Computed values

In the lab, CdIn2Te4 (I-4) shows a volume of 34.10 Å³/atom (diffraction). At the PBE level, defect chalcopyrite CdIn2Te4 shows a V/N of 37.3 Å3/atom.